Calculated properties

Compound & Symmetry & System & Theory & Remark & Result & experimental value \\
\hline
ordered Al$_{0.5}$Ga$_{0.5}$N & P3m1, trigonal & on the lattice of AlInN2 & AM05 & - & average high-frequency dielectric constant 6.036; static refractive index n(0) averaged over directions 2.457 & Al0.5Ga0.5N (alloy, P63mc): electronic permittivity 4.4 (film, in the basal plane, infrared ellipsometry) \\
Cu2Al2SSe3 & C2 & - & PET-OMat-S (machine-learned potential) & - & atomic volume 21 Å^3/atom & - \\
Al4AsSb3 & P3m1 & - & PET-MAD-S 1.6 (machine-learned potential) & - & atomic volume 28 Å^3/atom & - \\
FeTaS4 & P-6m2 & +3% biaxial strain in the (0001) plane & rev-vdW-DF2 & - & strain along the (0001) plane normal -1.526 % & - \\
F$_{2}$Ge$_{2}$O & C2/m, monoclinic & -1% biaxial strain in the (001) plane & rev-vdW-DF2 & - & atomic volume 16 Å^3/atom & - \\
BiCu$_{6}$Ga & P-6m2, hexagonal & +1% biaxial strain in the (0001) plane, other dimensions held & AM05 & - & density of states within about 0.2 eV of the Fermi energy 0.307 states/eV per atom & - \\
ordered Zr$_{0.5}$Hf$_{0.5}$O$_{2}$ & P-4m2, tetragonal & on the lattice of ZrTiO4 & GW (G₀W₀@PBEsol) & - & calculated bandgap 5.9 eV & - \\
cubic SrMoO3 & Pm-3m & - & r2SCAN meta-GGA & - & min. optical phonon freq. at Γ (imag. as negative) 115.3 cm⁻¹ & - \\
BiIn$_{2}$ & P6/mmm, hexagonal & - & WC+SOC & doubtful & density of states within about 0.2 eV of the Fermi energy 0.422 states/eV per atom & - \\
AsCdPRb$_{4}$ & R3m, rhombohedral & - & DFT (PBEsol) & - & calculated bandgap 0.6 eV & - \\
WC-type niobium mononitride & - & +3.6% shear strain between [1-100] and [11-20] & r2SCAN meta-GGA & without LO-TO splitting & highest-frequency Γ mode without LO–TO splitting 536 cm⁻¹ & - \\
IrLaPb$_{3}$ & I4mm, tetragonal & - & DFT (PBEsol) & - & atomic volume 28 Å^3/atom & - \\
ordered In$_{0.25}$Ga$_{0.75}$Te$_{0.5}$Se$_{0.5}$ & P3m1, trigonal & - & PBE+D3(BJ) & - & min. optical phonon freq. at Γ (imag. as negative) 21.33 cm⁻¹ & - \\
Mn3PtPdNi & Pmm2 & - & DFT (PBE) & not the ground state & theoretical density 10.15 g/cc; mean nearest-neighbour (NN) spacing 2.640 angstrom; a 2.941 angstrom; b 3.288 angstrom; c 8.876 angstrom; average distance from the Mn site to its 12 nearest neighbors 2.755 angstrom & - \\
ordered Ga$_{0.75}$In$_{0.25}$Bi & Cm, monoclinic & - & MACE-MPA-0 (machine-learned potential) & - & atomic volume 34 Å^3/atom & - \\
SrHfP2 & R-3m & at 1.5 GPa & DFT (PBEsol) & - & density of states within about 0.2 eV of the Fermi energy 0.156 states/eV per atom; mean Fermi speed 6.097 10⁵ m/s & - \\